Calculated properties

r2SCAN+U run on LaBi4Fe5O15 in P1 finished: cell volume per atom = 12.4 Å3/atom
r2SCAN+rVV10 run on In3NpCl7 in Cm finished: cell volume per atom = 29.2 Å3/atom
r2SCAN run on HfTaMn2Ir2Al2 in P-4m2 finished: cell volume per atom = 15.3 Å3/atom
r2SCAN run on Sc₈C₃OS₄ in R3̄m finished: cell volume per atom = 14.9 Å3/atom
r2SCAN+rVV10 run on Rb₂PdBr₂Cl₂ in Pmm2 finished: cell volume per atom = 33.5 Å3/atom
r2SCAN+rVV10 run on CH₄NaO₇P₂Sm in P2₁/c finished: cell volume per atom = 10.3 Å3/atom; vs expt.: volume 10.53 Å³/atom (100 K, diffraction)
r2SCAN run on SrCaBiCmO₆ in P1̄ finished: cell volume per atom = 14.9 Å3/atom
r2SCAN run on V5Mn6Si in Cmmm finished: cell volume per atom = 13.2 Å3/atom
r2SCAN run on LaSiAs₃ in Pbca finished: cell volume per atom = 23.8 Å3/atom; vs expt.: volume 23.89 Å³/atom (diffraction)
r2SCAN run on calcium orthoborate in P1̄ finished: cell volume per atom = 11.6 Å3/atom; vs expt.: Ca3(BO3)2 (R-3c): volume 11.59 Å³/atom (diffraction)
r2SCAN+rVV10 run on GaHf4Se8 in R-3m finished: cell volume per atom = 25.7 Å3/atom
r2SCAN+U run on Li₃Ni₂TiO₆ in C2/m finished: cell volume per atom = 8.8 Å3/atom
r2SCAN run on Co₂PdZn₈ in Immm finished: cell volume per atom = 13.6 Å3/atom
r2SCAN+U run on CeGdAl2O6 in Imm2 finished: cell volume per atom = 10.6 Å3/atom
r2SCAN run on Ba2CuZn3 in Fmmm finished: cell volume per atom = 27.3 Å3/atom
r2SCAN run on Sr3Ir2Zn4 in C2/m finished: cell volume per atom = 23.4 Å3/atom